DFT results

Ba$_2$Cu$_3$S$_5$ in Cmmm, (001) in-plane biaxial strain of +3%, no out-of-plane cell relaxation / PET-MAD-S 1.6 (machine-learned potential) / energy relative to the unstrained structure 21.32 meV/atom / average in-plane stress (tensile positive) 4.312 GPa
BeO in F$\bar{4}$3m / mBEEF / volume per atom 6.9 Å³ per atom [measured: BeO (P63mc): volume 6.90 Å³/atom (diffraction)]